Simulation summary

formula & space group & system & functional & remark & result & measured \\
\hline
Pb4SnS5 & I4/mmm & at 8 GPa & GGA-PBE & - & cell parameter a 4.061 angstrom; lattice constant c 28.72 angstrom; crystal density 7.766 g/cc; mean nearest-neighbor separation 2.848 angstrom; distance from lead to the closest atom in its first coordination shell 2.869 angstrom; maximum first-shell Pb–neighbour separation r_max 2.927 angstrom & - \\
fluorite-type PtAl2 & Fm-3m, cubic & biaxial ε_∥ = -2%, (001) plane & PET-OMAD-S (machine-learned potential) & - & energy relative to the unstrained structure 6.540 meV/atom; average of the two in-plane principal stresses (tension taken as positive) -2.839 GPa & - \\
In6P3As2Sb & P3m1, trigonal & -1.5% equibiaxial strain in (0001), other strain components zero & rev-vdW-DF2 & - & calculated band gap 0.00 eV & - \\
Ba3Ti2SnO9 (barium titanium tin oxide) & Cm, monoclinic & in the unit cell of Pb3Ti2SnO9 & GGA-PBE & doubtful & effective mass of electrons 1.88 m_e & - \\
Ag5InSn2 intermetallic & Pmm2, orthorhombic & external pressure of 2 GPa & GGA-PBE & - & calculated band gap 0.00 eV & - \\
CdMnSSe & Cm, monoclinic & biaxial ε_∥ = -1.5%, (001) plane & optB88-vdW & - & average volume per atom 25.4 Å^3/atom & - \\
anatase (TiO2) & - & - & GGA-PBEsol & - & static dielectric constant κ 48.6 & static permittivity 31 (anatase) \\
Ga4P3Bi & Amm2, orthorhombic & - & PBE+D3(BJ) & - & calculated band gap 0.00 eV & - \\
CdZnSSe & Cm, monoclinic & biaxial ε_∥ = -1.5%, (010) plane & PET-MAD-S 1.6+D3(BJ) (machine-learned potential) & - & energy relative to the unstrained structure 3.465 meV/atom; average of the two in-plane principal stresses (tension taken as positive) -1.504 GPa & - \\
AgCuCoSn intermetallic & F-43m, cubic & - & GGA-PBE & - & N(E) within ~0.2 eV of E_F 0.719 states/eV per atom; average electron speed at the Fermi level 4.194 10⁵ m/s; spin polarization near the Fermi level -41.71 %; largest local spin magnetic moment μ_spin 0.862 μB & - \\
Pt4CuAl3 & P3m1 & - & GGA-PBEsol & - & average volume per atom 14.5 Å^3/atom & - \\
SnGeSi2O8 & Pm, monoclinic & - & rigid-ion Morse (force field) & without LO-TO splitting & maximum zone-center phonon frequency (no LO-TO splitting) 969 cm^-1 & - \\
Ni6BSi2 & P-62m, hexagonal & biaxial ε_∥ = -0.8%, (10-10) plane & PET-OMAD-S (machine-learned potential) & - & average volume per atom 9.9 Å^3/atom & unstrained Ni6BSi2 (P-62m): volume 10.38 Å³/atom (diffraction) \\
NaAg7O4 (sodium silver oxide) & R-3m, rhombohedral & - & GGA-PBE & doubtful: it includes the strain energy of another functional's geometry & formation energy from the elements -0.23 eV/atom & - \\
HfTaN2 & P-6m2 & at 4 GPa & GGA-PBEsol & - & calculated band gap 0.00 eV & - \\
Ba2SrMn2O7 & I4/mmm & - & PBE+U & - & net magnetization 0.57 μB per atom & - \\